Calculated properties

Compound  Space group  System  Theory  Remark  Result  measured
ordered Hf0.5Zr0.5TiN(100) slab  Cmmm  3.5 Å film  PBEsol  -  work function 3.8 eV  -
ZnS  -  thin film exposing the (10-10) face, about 10 Å thick, with Te for the outermost S  PBEsol  -  EA 3.5 eV  -
ordered In0.4Ga0.4Al0.2P(010) slab  Cm  4.0 Å film  r²SCAN+D4  doubtful: it includes the strain energy of another functional's geometry  surface energy 0.8 J/m²  -
ordered MgI1.25Br0.75  Cm  2D slab, 1 layer  MACE-MPA-0+D3(BJ) (machine-learned potential)  -  cleavage energy 0.2 J/m²  -
L11 PtCu  R-3m  Ag_Pt, 12.5% Ag  PBEsol  -  mean density of states in a window of roughly ±0.4 eV centred on EF 0.459 states/eV per atom  -
HfSTe  -  Bi_Te in a sheet, 14.3% Bi  PBE  -  mean density of states in a window of roughly ±0.4 eV centred on EF 0.307 states/eV per atom  -
Cs6InAs3  P21/m  -  HSE06  -  calculated largest energy gap near the Fermi level 1.129 eV; calculated highest occupied to lowest unoccupied eigenvalue gap 1.129 eV  -
HfO2  P42/nmc  (100) surface, 7.1 Å film  PBEsol  -  calculated min. direct gap 3.669 eV  bulk HfO2 (monoclinic, P21/c): smallest direct gap = 5.61 eV (powder, 300 K, diffuse reflectance)
ordered In0.5Al0.5P0.5As0.5  R3m  Mg_In, under -1.5% of biaxial strain in the (0001) plane (on the ordered crystal's own axes), 1 in 7  LDA  -  calculated largest energy gap near the Fermi level 0.695 eV; calculated highest occupied to lowest unoccupied eigenvalue gap 0.000 eV  -
Ti2ZrCN2(110) slab  I4mm  6.5 Å film  PBEsol  -  work function 3.0 eV  -
W3TeS5  -  2D slab  PBEsol  -  calculated band gap 1.7 eV  -
GaAs  -  -  PET-MAD-S 1.6 (machine-learned potential)  -  B0 63 GPa  bulk modulus = 75.4 GPa (298 K, adiabatic)